Calculated properties

BaAuSi (barium gold silicide) in Pmmm, #47 | r2SCAN | formation energy per atom: -0.65 eV/atom
VPbO3Cl in C2/m, #12 | a learned potential, on a structure that the potential relaxed and DFT didn't | MLIP-relaxed volume (no DFT relaxation): 16.12 Å³ per atom | formation energy from a machine-learning potential on its own relaxed structure without DFT relaxation: -1.894 eV/atom | energy relative to competing phases from a machine-learning potential, on a geometry optimized with the potential but not with DFT: 49 meV/atom
Ca4LaO5 (calcium lanthanum oxide) in I4/m, #87 | r2SCAN | net spin moment: 0.00 Bohr magnetons per atom
AlNaGe2O6 in P1, #1 | r2SCAN | formation energy per atom: -2.20 eV/atom
Ba2Pb2Ti3O10 (barium lead titanium oxide) in C2, #5, (001)-oriented surface | r2SCAN+rVV10 | surface energy γ: 0.47 J/m²
Pt3Ag/Rh/Ir(111) at +2% strain, 150 °C | RPBE | d-band centre position E_d: -2.22 eV | minimum site-exchange energy with the second layer: 0.57 eV
Si in Ge(001) under +1.2% strain exposed to Bi at Δμ_Bi = −0.08 eV | Our DFT code (r2SCAN) | γ_surf: 0.390 J/m² | potential for clearing: -0.756 eV | average surface stress τ_avg: -0.263 N/m | margin to a phase boundary: 0.68 eV | energy change on segregation: 0.0880 eV
Al2O3: α-Al2O3 with 1 C and 2 Ga added, and 1 Al and 1 O removed, in charge state −1, structure d759d7 | Our DFT code (PBEsol) | total energy change from the initial state: -0.05 eV
RuP (ruthenium phosphide) in Pnma, #62 | PBE | formation energy per atom: -0.57 eV/atom
EuBe2As2 (europium beryllium arsenide) in P-3m1, #164 | r2SCAN+rVV10 | average volume per atom: 18.2 Å³ per atom
WC on 2.2 nm HfO2 and 0.5 nm SiO2, oxygen plane with 1 C and 2 N | PBEsol rigid separation | interfacial work of separation: 7.96 J/m²
α-Ti in P63/mmc, #194, (10-12)-oriented surface | r2SCAN | surface energy γ: 2.18 J/m² [expt.: Ti (P63/mmc): mean surface energy = 1.7 J/m²]
Lu-Pd compound LuPd in P4/nmm, #129 | r2SCAN | net spin moment: 0.00 Bohr magnetons per atom
Al2Hf5N8 (aluminum hafnium nitride) in P-3m1, #164, (0001)-oriented surface | r2SCAN | surface energy γ: 0.66 J/m²
Pt6In4B in R-3m, (0001) surface | RPBE | DFT-RPBE energy of side-by-side CH4 dissociation products: 0.88 eV
La-Y compound LaY in P63/mmc, #194, (10-11)-oriented surface | PBE | work function φ: 3.04 eV
Zn3AsICl2 in Pm, #6 | r2SCAN+rVV10 | formation energy per atom: -0.81 eV/atom
KAsO2 in Pbcm, (010) surface | r2SCAN+rVV10 | E_vac − E_VBM (semilocal DFT): 6.24 eV | semilocal EA: 2.13 eV
Ba-Pd-Al compound BaPdAl in Cmcm, #63 | r2SCAN | crystal density: 6.16 g/cm³ | signed distance to the hull of all other phases (positive above): 85 meV/atom | crystal binding energy relative to isolated atoms: 3.80 eV/atom | density of states at the Fermi level: 0.69 per eV per atom
BiBO3 in R-3c | r2SCAN | average volume per atom: 13.0 Å³ per atom [expt.: BiBO3 (P21/c): volume = 13.07 Å³/atom (diffraction)]
complex of a 4-fold coordinated vacancy with neighboring Nb and Sr atoms in HfO2 for Δμ(O) = −1.8 eV | VASP (HSE06 single points, Freysoldt) | thermal depth of the first trapped electron: 2.27 eV | optical trap depth of the first electron: 3.44 eV | effective correlation energy U: 0.563 eV
RbBiCo2O6 (rubidium bismuth cobalt oxide) in R-3, #148 | r2SCAN | crystal density: 5.37 g/cm³ | signed distance to the hull of all other phases (positive above): 29 meV/atom | crystal binding energy relative to isolated atoms: 4.27 eV/atom
ScZn2Mg6LiO10 in C2/m, #12 | r2SCAN | E_b (hydrogenic donor): 37.42 meV | effective donor Bohr radius a_D: 13.6 Å
CdI2-type ZrTe2 | r2SCAN+rVV10 | E_exf per unit area: 21.0 meV/Å^2